First-principles data

Compound; Space group; System; Method; Remark; Result; measured
breithauptite (NiSb); P6_3/mmc; -; revTPSS; -; mean atomic volume 17.1 Å³ per atom; volume 17.28 Å³/atom (diffraction)
awaruite (FeNi3); -; -; r2SCAN; -; "spin polarization of the current (negative for minority spin) 71 %; min. plasma freq. over all directions 6.86 eV; maximum directional plasma frequency ωp,max 6.86 eV; ρ × λ 8.2 10⁻¹⁶ Ω m²; resistivity–mean free path product along the most favorable axis 8.2 10⁻¹⁶ Ω m²; ρλ along the worst axis 8.2 10⁻¹⁶ Ω m²"; -
calcium vanadium oxide (Ca2VO3); P-3m1; (10-12) surface; r²SCAN+U; -; E_ads(H) on an anion 1.18 eV; -
yttrium germanide (Y3Ge5); Fdd2; (031) surface; r2SCAN; -; surface energy 0.85 J/m^2; -
colinowensite (BaCuSi2O6); -; -; r2SCAN; -; net magnetization 0.00 μB per atom; -
intermetallic WMn2Ni9; P4/mmm; -; r2SCAN; -; "root-mean-square Fermi speed ⟨v_F²⟩^(1/2) 2.16 10⁵ m/s; intraband plasma frequency for a-axis polarisation 2.99 eV; intraband plasma frequency for b-axis polarisation 2.99 eV; ωp,c 0.91 eV"; -
bismuth molybdenum oxide (Bi2Mo3O12); P2_1/c; Pd replacing Bi; the study of a defect (r²SCAN, against HSE06's band edges); -; defect formation energy for a midgap Fermi level, minimized over the allowed atomic chemical potentials 1.78 eV; -
As2 Fe1 K1 O7; P-1; -; r²SCAN+rVV10; -; incompressibility 47 GPa; -
Ge1 Te1 Zr2; R3m; -; r2SCAN; -; "crystal elongation from the Wulff construction 1; flatness of the equilibrium crystal shape 1.15; Wulff area fraction of the main facet family 68 %; average surface energy γ_avg of the Wulff particle 1.01 J/m^2; formation energy of a 5-nanometer particle -0.770 eV atom⁻¹; sphericity (Wulff construction) 0.87"; -
intermetallic La4Mg3Al; R-3m; -; r2SCAN; -; net magnetization 0.00 μB per atom; -
calcium lead titanium oxide (CaPbTi2O6); Amm2; -; r²SCAN+U; -; mean atomic volume 12.8 Å³ per atom; -
Cd12Zn3SnS16; I-43m; -; G₀W₀@r²SCAN, before the exciton; -; computed QP gap Eg (G₀W₀, no e–h interaction) 1.74 eV; -
cadmium arsenide (CdAs2); I4_122; -; HSE06; -; computed lowest direct bandgap 1.49 eV; -
strontium magnesium fluoride (SrMgF4); Cmc2_1; -; r2SCAN; -; net magnetization 0.00 μB per atom; -
strontium antimonide (SrSb2); C2/m; -; r²SCAN+rVV10; -; mean atomic volume 33.8 Å³ per atom; -
auricupride (Cu3Au); -; (111) surface; RPBE; on (111), next to Cu; "activation barrier Ea for dissociating gaseous H2S on the surface, calculated with the RPBE functional 0.54 eV; RPBE transition-state energy for H2S dissociation 0.54 eV"; -